Simulation summary

Ga2InBiO6 [R3, #146], [1-100]–[0001] shear strain: +2.4% by CHGNet 0.3.0 (machine-learned potential) → energy relative to the unstrained cell 0.940 meV/atom, shear stress 0.972 GPa
GaSc2YN4 [P4/mmm, #123], +1.5% (001) biaxial strain, out-of-plane dimension fixed by GGA-PBE → mean electron effective mass 0.25 electron masses
Ni3RuSi8 [Cmmm, #65] by PET-OMat-S (machine-learned potential) → bulk modulus 158 GPa
CuInS2 (copper indium sulfide) [P3m1, #156] by PET-MAD-S 1.6 (machine-learned potential) → formation energy -0.58 eV per atom [experiment: CuInS2 (I-42d): formation enthalpy = -222 kJ/mol (give or take 0.034, from 902 to 1,110 K, by Knudsen-cell mass spectrometry)]
CrAgF3 [I4/mcm, #140] by GGA-PBEsol → theoretical band gap 0.00 eV
NbSe2 (niobium diselenide), 2D slab by WC → density of states within about 0.2 eV of the Fermi level 0.696 states/eV per atom
Cu (copper) by PET-OMat-S (machine-learned potential) → shear modulus (Hill average) 48.92 GPa, Young's modulus (Hill average) 131.9 GPa, elastic constant C11 177.9 GPa, elastic constant C12 128.9 GPa, elastic constant C44 77.51 GPa, Poisson's ratio (Hill average) 0.349 [experiment: shear modulus = 46.4 GPa (polycrystal, 293 K, annealed electrolytic copper), Young's modulus = 120 GPa (fcc), C11 = 168 GPa (single crystal, 300 K), C12 = 121.4 GPa (fcc), C44 = 75 GPa (from elastic measurements), Poisson's ratio = 0.36 (>99.95% purity)]
NiPdGeSi [P4mm, #99] by RPBE → density of states within about 0.2 eV of the Fermi level 0.298 states/eV per atom
Zn2HgSeTe2 [P3m1] by HSEsol → theoretical band gap 0.53 eV
NiFeMn6 [Pm-3, #200] by PET-OMat-S (machine-learned potential) → shear modulus (Hill average) 93.33 GPa, Young's modulus (Hill average) 223.3 GPa, elastic constant C11 300.2 GPa, elastic constant C12 33.61 GPa, elastic constant C44 73.27 GPa, Poisson's ratio (Hill average) 0.196
Co4NbTi [Pmma, #51], (010)-plane biaxial strain: +0.8% by GGA-PBEsol → lattice constant a 4.705 Å, lattice constant b 4.640 Å, lattice constant c 6.655 Å, density 8.605 g/cm³, mean distance to the nearest neighbour 2.460 Å, shortest distance from Nb to its first shell of neighbours 2.737 Å
ZrHf2Y [Pmm2, #25], +3.6% [001] uniaxial strain by GGA-PBEsol → lowest optical phonon at the zone centre (negative if imaginary) 64.92 cm⁻¹
ordered Ge0.9Si0.1 [I-4m2, #119] by GFN1-xTB (tight binding) → volume 24.1 Å³ per atom
NiTi2 [Fd-3m, #227], under an applied pressure of 6 GPa by r²SCAN (remark: doubtful: the average over energy may be far from the value at the Fermi level itself, and can even change the other way) → density of states within about 0.4 eV of the Fermi level 1.231 states/eV per atom
TaTiN2 [P4/mmm, #123] by GGA-PBE → density of states within about 0.2 eV of the Fermi level 0.469 states/eV per atom
ordered In0.875Al0.125As [Pmm2, #25], (001)-plane biaxial strain: +1.5% by r²SCAN → theoretical band gap 0.21 eV
GeZr2SiO8 [Cmm2, #35] by GGA-PBE → hole mass (harmonic mean over directions) 2.169 m_e
Pd4Ir4GeSi7 [Pm, #6] by r²SCAN → density of states within about 0.4 eV of the Fermi level 0.212 states/eV per atom
Ag2TiLi [Fm-3m, #225], cell parameters taken from LiTiPt2 by GGA-PBE → density of states within about 0.2 eV of the Fermi level 0.871 states/eV per atom, mean Fermi velocity 3.158 10⁵ m/s
Sn3S2Te [P-3m1, #164] by PET-MAD-S 1.6 (machine-learned potential) → formation energy -0.35 eV per atom
SiSn [F-43m] by GGA-PBEsol → volume 27.0 Å³ per atom
alpha-cristobalite SiO2 [P41212] by GGA-PBE → energy relative to the C2/c structure -1.86 meV/atom
ReMoS2Se2, 2D slab, in-plane strain: +1%, biaxial by GGA-PBE → mean distance to the nearest neighbour 2.440 Å, height between the outermost atoms 3.380 Å, shortest distance from Re to its first shell of neighbours 2.374 Å, longest distance from Re to its first shell of neighbours 2.551 Å
Al3GaN4 [P3m1], +4.5% shear strain between [1-100] and [0001] by GGA-PBE → mean electron effective mass 0.27 electron masses